Computed values

formula & space group & case & functional & result & experimental value \\
\hline
strontium hexaboride & No. 221 & (110) slab, slab thickness = 11.9 Å & PBE+D3(BJ) & WF 4.78 eV & SrB6 (Pm-3m): work function 2.67 eV (thermionic emitter) \\
covellite cupric sulfide & - & - & BLYP & atomic volume 18.7 Å^3/atom & volume 17.01 Å³/atom (diffraction) \\